First-principles data

formula; space group; case; functional; remark; result; experiment
RbK2P; Fm-3m; -; DFT (PBEsol); -; K0 17 GPa; -
AgPdH3; P63/mmc; at the lattice parameters of KPdH3; DFT (PBEsol); -; wavenumber of the lowest-lying optical phonon at the Brillouin zone centre (negative if imaginary) -449.4 1/cm; -
CaWO4; I41/a; -; HSE12s; -; calculated band gap Eg 5.8 eV; -
4H-SnS2; -; (0001)-plane biaxial strain: -1%; rev-vdW-DF2; -; "ΔE vs. the undeformed cell 2.216 meV atom⁻¹; avg. in-plane stress (+ = tension) -1.491 GPa"; -
ScGaCO; P63mc; -; DFT (PBEsol); -; "wavenumber of the lowest-lying optical phonon at the Brillouin zone centre (negative if imaginary) 88.99 1/cm; ⟨ε∞⟩ 8.336; zero-frequency electronic refractive index (directional average) 2.887; birefringence (ne − no) -0.355"; -
InB3P2Sb2; P-4m2; -; r2SCAN meta-GGA; -; "cell length a 3.659 Å; lattice constant c 10.79 Å; mass per unit volume 5.205 g/cm3; average nearest-neighbor distance 2.208 Å"; -
beta-Cu2HgI4; I-42m; uniaxial strain ε = +3% along [001]; RS-DDH; -; calculated direct band gap 2.006 eV; Cu2HgI4 (I-42m): band gap 1.96 eV (film, optical measurement)
Mn2CoZn; P4mm; -; HSE12s; -; "mean density of states in a window of roughly ±0.2 eV centred on EF 0.263 states/eV per atom; spin polarisation in the vicinity of the Fermi level -13.94 %; maximum spin magnetic moment on a single atom 4.629 Bohr magnetons"; -
Cs4Rb2PAs; P-6m2; -; r2SCAN meta-GGA; -; formation energy from the elements -0.4 eV atom⁻¹; -
Na3LaAc2Te6; C2/m; -; DFT (PBEsol); -; "aggregate compressional wave velocity VP 2.909 km/s; transverse elastic wave velocity in the polycrystal 1.646 km/s; elastic Debye temperature θD 166.8 K"; -
ordered Hf0.5Zr0.5S2; P2/m; -; HSE06+D3(BJ); -; calculated direct band gap 1.884 eV; -
CaCu2InS4; I-42m; -; vdW-DF-cx; -; formation energy from the elements -0.9 eV atom⁻¹; -
ScAuO2; R-3m; +3% biaxial strain in (0001), no Poisson relaxation; r2SCAN meta-GGA; -; "average nearest-neighbor distance 2.089 Å; shortest Au–X distance (X in the first shell) 2.063 Å; maximum first-shell bond length around gold 2.063 Å"; -
Mg2Pb4Se5Te; P3m1; -; vdW-DF; -; directionally averaged hole effective mass (harmonic mean) 0.875 m_e; -
La6MnZnN2; I4/mmm; +2.4% biaxial strain in (110), no Poisson relaxation; MACE-MPA-0 (machine-learned potential); without LO-TO splitting; highest Γ-point phonon frequency 251 1/cm; -
LaRhAs; I41md; (001)-plane biaxial strain: -1.5%; SOGGA; -; "mean density of states in a window of roughly ±0.2 eV centred on EF 0.530 states/eV per atom; ΔE vs. the undeformed cell 3.325 meV atom⁻¹; avg. in-plane stress (+ = tension) -1.642 GPa"; -
BaSrHfNbO6; F-43m; -; MACE-MPA-0 (machine-learned potential); -; formation energy from the elements -3.2 eV atom⁻¹; -
PdAl2; P-62m; -; MEAM (force field); -; V/N 14 Å3/atom; -
ZrNbAlC; P-3m1; -; HSE06 hybrid DFT; -; formation energy from the elements -0.7 eV atom⁻¹; -
In2B2AsBi3; C2; -; r2SCAN meta-GGA; -; V/N 26 Å3/atom; -
RbK2H2F; I4/mmm; (001)-plane biaxial strain: -0.75%; r2SCAN meta-GGA; -; "ΔE vs. the undeformed cell 0.395 meV atom⁻¹; avg. in-plane stress (+ = tension) -0.383 GPa"; -
Sn6SSeTe4; P3m1; -; rVV10; -; formation energy from the elements -0.4 eV atom⁻¹; -
Mo2VC; P63/mmc; -; r2SCAN meta-GGA; -; net magnetic moment μ 0.2 μB per atom; -
TiRuPdGa; I-4m2; -; DFT (PBEsol); -; elastic Debye temperature θD 409.8 K; -
NaCdAsO4; I-4; at the lattice parameters of NaZnAsO4; r2SCAN meta-GGA; without LO-TO splitting; highest Γ-point phonon frequency 821 1/cm; -
ZnGa2Se4; P-42m; -; HSE06 hybrid DFT; -; "mass per unit volume 5.091 g/cm3; average nearest-neighbor distance 2.438 Å; cell length a 5.474 Å; lattice constant c 5.669 Å; mean distance d_avg of the 3 nearest atoms from the Se site 2.445 Å"; ZnGa2Se4 (defect chalcopyrite (uncertain)): density 5.21 g/cm³
InAl3P3Bi; P3m1; P = 1.5 GPa; r2SCAN+D3(BJ); -; V/N 24 Å3/atom; -
ZnGaAsS; R3m; (0001)-plane biaxial strain: +2.25%; DFT-LDA; -; "ΔE vs. the undeformed cell 10.58 meV atom⁻¹; avg. in-plane stress (+ = tension) 3.574 GPa"; -
Zr5W; C2/m; -; PET-MAD-S 1.6 (machine-learned potential); -; "Hill-averaged shear modulus GH 30.14 GPa; VRH Young's modulus 80.78 GPa; νH 0.340; aggregate compressional wave velocity VP 3.941 km/s; transverse elastic wave velocity in the polycrystal 1.939 km/s; elastic Debye temperature θD 231.0 K"; -
YRu2Ge2; I4/mmm; -; DFT-LDA; -; formation energy from the elements -0.7 eV atom⁻¹; -
ScNiBi; F-43m; at the lattice parameters of YNiBi; HSE06 hybrid DFT; -; "calculated direct band gap 0.924 eV; maximum spin magnetic moment on a single atom 0.000 Bohr magnetons"; -
Sr3ZnO4; I-42m; -; PET-MAD-S 1.6 (machine-learned potential); without LO-TO splitting; highest Γ-point phonon frequency 505 1/cm; -